Calculated properties

| Crystal | Space group | System | experimental value | Method | Remark | Result |
|---|---|---|---|---|---|---|
| monoclinic BiCuO2 | P2_1/m, #11 | - | - | r2SCAN+U | - | bulk modulus 42 GPa |
| Pt2Sc2O7 | Imma | (001) surface | - | DFT (r2SCAN) | - | surface energy 1.72 J/m² |
| triclinic Nb2O4(CO3) | P-1, #2 | - | - | hybrid DFT (HSE06) | - | computed band gap 4.03 eV |
| CuAlBr4 | P-42c | Se on Br's site | - | the study of a defect (r2SCAN+rVV10, along one configuration coordinate) | - | defect's Huang-Rhys factor 6.0 |
| tetragonal LiY2Ru | P4/mbm, #127 | - | - | SCAN | - | net magnetic moment 0.00 μB per atom |
| monoclinic PaTa8V7O40 | Cm, #8 | - | - | r2SCANh | - | net magnetic moment 0.00 μB per atom |
| triclinic K4Mg3BeTe4Cl4 | P1, #1 | - | - | DFT (r2SCAN) | - | hole self-trapping energy 0.39 eV; depth of the self-trapped hole's level 1.11 eV |
| rhombohedral Rb2Y3BO4N2 | R-3m, #166 | - | - | r2SCAN0 | - | computed least direct gap 5.34 eV; density 4.70 g/cm³; energy above competing phases 36 meV/atom |
| (0001) trigonal Pd5Pb surface | P-3m1, #164 | slab: large | - | RPBE | - | adsorption energy of H by RPBE -0.49 eV; adsorption energy of S by RPBE -0.89 eV; adsorption energy of H less that of S by RPBE 0.40 eV |
| tetragonal YFeNiSi2 | I-4m2, #119 | - | - | DFT (r2SCAN) | - | mean energy of a set of vacancies 2.04 eV |
| alpha-NaCoO2 | - | - | - | r2SCAN+U | - | computed band gap 2.76 eV |
| orthorhombic SiCl2 | Pnma, #62 | - | - | hybrid DFT (HSE06) | - | computed least direct gap 2.85 eV |
| orthorhombic AcScS3 | Pnma, #62 | - | - | r2SCAN+rVV10 | - | net magnetic moment 0.00 μB per atom |
| (SF6)(F2) | C2/m | - | - | hybrid DFT (HSE06) | - | computed band gap 6.26 eV |
| trigonal CsTlW2O8 | P-3, #147 | - | - | r2SCAN+U | - | net magnetic moment 0.00 μB per atom |
| monoclinic Pb3Zr2TiO12 | Pc, #7 | - | - | r2SCAN+rVV10 | - | formation energy -2.31 eV per atom |
| tetragonal Tl2Cu7Mg16Al7Se32 | P-42m, #111 | - | - | r2SCANh | - | formation energy -1.10 eV per atom |
| monoclinic Ba3SiO4(O2) | C2/c, #15 | - | - | DFT (r2SCAN) | - | net magnetic moment 0.00 μB per atom |
| Ca2Rh3Si | R-3m | - | - | DFT (r2SCAN) | - | density 6.76 g/cm³; energy above competing phases -13 meV/atom; cohesive energy 4.93 eV/atom; states at Fermi level 0.43 per eV per atom |
| (001) monoclinic Ni11Pd6Au4 surface | C2/m, #12 | - | - | DFT (r2SCAN) | - | surface energy 0.83 J/m² |
| Tl4RhRu3O14 | R-3m | - | - | DFT (r2SCAN) | the magnetic order is undecided | net magnetic moment 0.10 μB per atom |
| (0001) rhombohedral CsSc2ThAsTe3 surface | R3m, #160 | - | - | DFT (r2SCAN) | - | surface energy 0.35 J/m² |
| triclinic CaScAl3O7 | P-1, #2 | - | - | a search for surface states (r2SCAN) | - | computed part of the gap that surface states fill 0.52 eV; computed reach of filled surface states into the gap 0.52 eV; computed reach of empty surface states into the gap 0.00 eV |
| tetragonal La10Al2N5 | P4/mmm, #123 | - | - | DFT (r2SCAN) | - | surface energy of the lowest termination of the easiest face 0.57 J/m²; work function of the lowest termination of the easiest face 2.36 eV |
| Zr36IrAl17C18 | P-6m2 | - | - | DFT (r2SCAN) | - | formation energy -0.73 eV per atom |
| hexagonal LaIr2Al9 | P6/mmm, #191 | - | - | DFT (r2SCAN) | - | shear modulus 50 GPa; Young's modulus 129 GPa |
| hexagonal Li2ZnO2 | P6_3/mmc, #194 | - | - | r2SCAN+rVV10 | - | shear modulus 56 GPa; Young's modulus 145 GPa |
| orthorhombic HfCoAs | Pnma, #62 | - | - | DFT (r2SCAN) | - | volume 14.6 Å³ per atom |
| orthorhombic Y2WO6 | P2_12_12_1, #19 | - | volume = 12.98 Å³/atom (diffraction) | r2SCAN+rVV10 | - | volume 12.9 Å³ per atom |
| hexagonal NaHf4AlSb2N2 | P6_3/mmc, #194 | - | - | r2SCAN+rVV10 | - | volume 17.8 Å³ per atom |
| tetragonal LiSc5Al2 | P4/mmm, #123 | N_i | - | DFT (r2SCAN) | in a cell of 16 atoms | binding energy of one added N atom 4.63 eV; volume that one added N atom takes up 0.7 Å³ |
| orthorhombic K3GaWN4 | Pnna, #52 | - | - | hybrid DFT (HSE06) | - | computed band gap 2.97 eV |